{"formula": "B1 CdSe", "case": "at 1 gigapascals", "lab value": "CdSe (P63mc) at ambient pressure: volume 28.05 Å³/atom (diffraction)", "xc": "CHGNet 0.3.0 (machine-learned potential)", "volume [Å³/atom]": 23.9}
{"formula": "Zn6SeTe5", "sg": "Pmm2", "xc": "TASK", "theoretical band gap [eV]": 2.38}
{"formula": "La3ZnCd", "sg": "Cmcm", "xc": "SOGGA", "volume [Å³/atom]": 27.5}
{"formula": "Ni3CuSn2", "sg": "P6/mmm", "xc": "SevenNet-l3i5 (machine-learned potential)", "formation energy [eV/atom]": -0.07}
{"formula": "Ga3Al4N7", "sg": "R3m", "xc": "DFT-PBEsol", "elastic constant C13 [GPa]": 84.98, "elastic constant C33 [GPa]": 416.6, "elastic constant C44 [GPa]": 96.60, "Poisson's ratio (Hill average)": 0.259, "Vickers hardness (empirical estimate) [GPa]": 16.96, "longitudinal speed of sound in a polycrystal [km/s]": 8.731}
{"formula": "LaTlS2", "sg": "R3m", "xc": "DFT (LDA)", "hole mass (harmonic mean over directions) [m_e]": 0.484}
{"formula": "SnTaF6", "sg": "Fm-3m", "xc": "DFT-PBEsol", "density of states within about 0.2 eV of the Fermi level [states/eV per atom]": 1.423, "elastic constant C11 [GPa]": 69.75, "elastic constant C12 [GPa]": 20.35, "elastic constant C44 [GPa]": -6.21}
{"formula": "Ag2In3", "sg": "P-3m1", "xc": "vdW-DF2", "lowest optical phonon at the zone centre (negative if imaginary) [cm⁻¹]": 25.11}
{"formula": "Sn2Ge5Si", "sg": "R3m", "xc": "PET-MAD-S 1.6 (machine-learned potential)", "formation energy [eV/atom]": 0.11}
{"formula": "Nb2CuSi2", "sg": "Immm", "xc": "DFT-r2SCAN", "density of states within about 0.2 eV of the Fermi level [states/eV per atom]": 0.424, "Drude plasma energy (mean over directions) [eV]": 4.259, "resistivity times mean free path, ρλ (mean over directions) [10⁻¹⁶ Ω m²]": 14.04}
{"formula": "RuNiAl2", "sg": "Fm-3m", "xc": "DFT-r2SCAN", "density of states within about 0.2 eV of the Fermi level [states/eV per atom]": 0.378, "mean Fermi velocity [10⁵ m/s]": 4.478, "Drude plasma energy (mean over directions) [eV]": 4.860, "resistivity times mean free path, ρλ (mean over directions) [10⁻¹⁶ Ω m²]": 13.30}
{"formula": "Mo2AsP", "sg": "Imm2", "xc": "DFT-PBEsol", "resistivity at 300 K [μΩ cm]": 31.8}
{"formula": "SrO", "sg": "P42/mnm", "case": "at the lattice parameters of BaO", "lab value": "unstrained SrO (Fm-3m): highest zone-centre phonon 224 cm⁻¹", "xc": "DFT-r2SCAN", "remark": "without LO-TO splitting", "highest zone-center phonon [cm-1]": 363}
{"formula": "Hf2CuGe", "sg": "P4/mmm", "xc": "DFT-PBEsol", "bulk modulus [GPa]": 138}
{"formula": "TaNb5", "sg": "Cmmm", "xc": "TPSS", "volume [Å³/atom]": 18.1}
{"formula": "BiSe2", "sg": "Ibam", "xc": "vdW-DF3-opt1", "theoretical band gap [eV]": 0.00}
{"formula": "ScIn4N5", "sg": "I-4m2", "xc": "PET-OMat-S+D3(BJ) (machine-learned potential)", "remark": "without LO-TO splitting", "highest zone-center phonon [cm-1]": 604}
{"formula": "Na2CuAsTe4", "sg": "I-42m", "xc": "DFT (LDA)", "density of states within about 0.2 eV of the Fermi level [states/eV per atom]": 0.676}
{"formula": "GeSi3", "sg": "P-4m2", "case": "at 3 GPa", "xc": "Tersoff (force field)", "volume [Å³/atom]": 20.0}
{"formula": "BaSrRh4Ge2As2", "sg": "Amm2", "xc": "DFT-r2SCAN", "volume [Å³/atom]": 20.8}
{"formula": "Rb3Al2GaBi3H3", "sg": "R3", "case": "+3% strain applied along the [1-100] axis", "xc": "DFT-HSE06", "volume [Å³/atom]": 28.6}
{"formula": "Mg2CdZnSe4", "sg": "P-4m2", "case": "-2% (110) biaxial strain", "xc": "DFT-r2SCAN", "static dielectric constant": 8.1}
{"formula": "Fe4ZnGa3Al4", "sg": "Imm2", "xc": "DFT-HSE06", "remark": "doubtful: it includes the strain energy of another functional's geometry", "formation energy [eV/atom]": 0.16}
{"formula": "KLaGe2O6", "sg": "Imm2", "xc": "BEEF-vdW", "theoretical band gap [eV]": 0.54}